Calculated properties

| formula | space group | case | functional | remark | result | lab value |
|---|---|---|---|---|---|---|
| MgGaAlSe4 | No. 82 | at 2 GPa | GGA-PBEsol | without LO-TO splitting | highest phonon wavenumber at q = 0 (without LO–TO splitting) 380 cm^-1 | - |
| Cu4PtNi2Al | No. 166 | at 12 GPa | LDA | - | electronic density of states near the Fermi level (within about 0.2 eV) 0.481 states/eV per atom | - |
| InGaPSb | No. 160 | - | r²SCAN | - | formation energy per atom -0.31 eV/atom | - |
| NbP | No. 109 | - | optB88-vdW | - | Hill shear modulus 104.4 GPa; VRH-averaged elastic modulus E 263.2 GPa; second-order elastic constant C11 324.8 GPa; second-order elastic constant C12 136.5 GPa; second-order elastic constant C13 120.0 GPa; second-order elastic constant C33 260.3 GPa | C11 350 GPa (tetragonal non-centrosymmetric, single crystal, 77 K, ultrasound pulse-echo), C33 270 GPa (tetragonal non-centrosymmetric, single crystal, 77 K, ultrasound pulse-echo) |
| TiSnSe4 | - | two-dimensional structure, -1.5% biaxial strain in its plane | LDA | - | lowest ω_opt(Γ) (< 0 if imaginary) 24.60 cm^-1 | - |
| Al3In2P3Sb2 | No. 8 | - | GGA-PBEsol | doubtful | hole conductivity effective mass (directional harmonic mean) 0.185 m₀ | - |
| α-AlF3 | R-3c | +2.25% shear strain between [1-100] and [11-20] | GGA-PBEsol | without LO-TO splitting | highest phonon wavenumber at q = 0 (without LO–TO splitting) 694 cm^-1 | - |
| Si5C3Ge2 | R3m | - | PET-OMat-S (machine-learned potential) | - | volume 13.9 Å³/atom | - |
| FeCoPtNi | No. 47 | +0.8% biaxial strain in the (010) plane | revTPSS | - | electronic density of states near the Fermi level (within about 0.2 eV) 0.550 states/eV per atom; average v_F 4.369 10⁵ m/s; degree of spin polarisation around E_F -34.76 %; highest spin magnetic moment among all atomic sites 2.914 Bohr magnetons | - |
| CdSnO2 | No. 25 | - | LDA | doubtful: it includes the strain energy of another functional's geometry | formation energy per atom -1.06 eV/atom | - |
| SbBN2 | No. 35 | - | optB88-vdW | - | formation energy per atom 0.35 eV/atom | - |
| Pb2TiRuO6 | Pmm2 | -0.8% biaxial strain in the (001) plane | vdW-DF-cx | - | net magnetic moment μ 0.05 μB per atom | - |
| L12 VPd3 | - | - | SevenNet-l3i5 (machine-learned potential) | not the ground state | B_0 178 GPa | VPd3 (I4/mmm): bulk modulus 180.3 GPa (ultrasonic sound velocities at 10 MHz) |
| Ga4PSb3 | Amm2 | - | PET-OMat-S (machine-learned potential) | - | volume 27.6 Å³/atom | - |
| Cu3TaTe3Se | R3m | -1.2% biaxial strain in the (10-10) plane | GGA-PBEsol | doubtful | shortest bond length from Cu to its first coordination sphere 2.417 Å; ε_⊥ (normal to the (10-10) plane) 0.804 % | - |
| Pt4GeSi3 | No. 6 | - | PET-OMat-S (machine-learned potential) | - | formation energy per atom -0.61 eV/atom | - |
| Hf7CN6 | No. 166 | +1% biaxial strain in the (0001) plane | r²SCAN | - | length of lattice vector a 3.235 Å; lattice parameter c 54.49 Å; ρ_calc 13.57 g/cm^3; mean NN distance 2.265 Å; shortest bond length from Hf to its first coordination sphere 2.261 Å; longest Hf–neighbour distance in the first coordination sphere 2.318 Å | - |
| WVO4 | No. 65 | - | GGA-PBEsol | - | electronic density of states near the Fermi level (within about 0.2 eV) 0.549 states/eV per atom | - |
| InBNP | No. 156 | - | PBE+D4 | - | Hill shear modulus 75.60 GPa; VRH-averaged elastic modulus E 190.4 GPa; second-order elastic constant C11 244.9 GPa; second-order elastic constant C12 67.00 GPa; second-order elastic constant C13 51.69 GPa; second-order elastic constant C33 369.6 GPa | - |
| YNb | No. 166 | - | r²SCAN | - | total density of states (TDOS) at E_F 1.174 states/eV per atom; average v_F 4.759 10⁵ m/s; relative total energy (P-6m2 phase taken as zero) 15.22 meV per atom | - |
| TiGeSi2O8 | Immm | -1% biaxial strain in the (100) plane | LDA | - | electron effective mass m* 1.04 m₀ | - |
| In5Sn | No. 155 | -2% biaxial strain in the (0001) plane | PBE+SOC | - | volume 27.6 Å³/atom | - |
| PbZnTe2 | R3m | - | HSE06@PBE | - | calculated direct band gap 1.816 eV | - |
| AgCu2Sn | No. 216 | - | LDA | - | volume 15.0 Å³/atom | - |
| CdMnS2 | P3m1 | - | SevenNet-0 (machine-learned potential) | not the ground state | lowest ω_opt(Γ) (< 0 if imaginary) 54.18 cm^-1 | - |
| Zn3S2Se | Cm | -2.4% uniaxial strain along [100] | r²SCAN | - | electron effective mass m* 0.18 m₀ | - |
| InVP2Br2 | No. 187 | on the lattice of InVP2I2 | SCAN | - | electronic density of states near the Fermi level (within about 0.2 eV) 0.672 states/eV per atom | - |
| LaMn2Li3 | No. 191 | -1.2% uniaxial strain along [1-100] | PW91 | - | net magnetic moment μ 0.00 μB per atom | - |
| Nb5C2N3 | No. 71 | +1.2% biaxial strain in the (001) plane | PET-OMAD-S (machine-learned potential) | - | volume 10.9 Å³/atom | - |
| W2Mo2S5Se3 | No. 8 | +6.75% shear strain between [001] and [010] | GFN1-xTB (tight binding) | - | calculated direct band gap 1.506 eV | - |
| Zr3Al3C5 | No. 194 | - | r2SCAN+SOC | - | electronic density of states near the Fermi level (within about 0.4 eV) 0.086 states/eV per atom | - |
| Ba2TiSnO6 | No. 225 | +2.4% biaxial strain in the (001) plane, other dimensions held | PET-OMat-S (machine-learned potential) | - | strain energy 15.80 meV per atom; direction-averaged in-plane stress σ_ip (positive for tension) 7.140 GPa | - |